When KVO3 in C2/m is calculated with DFT (r2SCAN), the volumetric mass density is 2.91 g/cm^3, the decomposition energy ΔE$_{d}$ (compound minus competing phases) is 38 meV atom⁻¹ and the atomisation energy per atom is 5.31 eV/atom. In experiments on KVO3 (orthorhombic, Pbcm), the density is 2.9 g/cm³ (directly measured).
When HfONH in Pnma, no. 62 is calculated with hybrid DFT (HSE06), the calculated lowest direct bandgap is 3.95 eV.
When LiSr$_{2}$TcO$_{6}$ in I4/m, no. 87 is calculated with DFT (PBE), the total magnetic moment per atom is 0.00 μB/atom.
We ran DFT (PBE) on Li$_{4}$BO$_{2}$I$_{3}$ in C2, no. 5 and found that its average volume per atom is 25.4 Å^3/atom.
When LaPa$_{2}$Zn$_{9}$ in R$\bar{3}$m, no. 166 is calculated with DFT (r2SCAN) (remark: the magnetic order is undecided), the largest local moment is 0.62 μ_B, the magnetisation μ$_{0M}$ is 0.08 T, the abs((N_↑ − N_↓)/(N_↑ + N_↓)) at E$_{F}$ is 20 % and the energy by which FM order is favored over the best competing order is 0.0 meV per magnetic atom.
We ran r²SCAN+U on K$_{3}$TiCl$_{2}$F$_{4}$ in P4/mmm, no. 123 and found that its E$_{f}$ is -2.95 eV/atom.
When CoZrN in P4/nmm, no. 129 is calculated with DFT (r2SCAN) (remark: the magnetic order is undecided), the largest local moment is 1.88 μ_B, the magnetisation μ$_{0M}$ is 0.00 T, the abs((N_↑ − N_↓)/(N_↑ + N_↓)) at E$_{F}$ is 0.0 % and the energy by which FM order is favored over the best competing order is -2 meV per magnetic atom.
We ran DFT (r2SCAN) on aphthitalite (tripotassium sodium disulfate) and found that its average volume per atom is 14.4 Å^3/atom. In experiments on it, the volume is 14.59 Å³/atom (diffraction).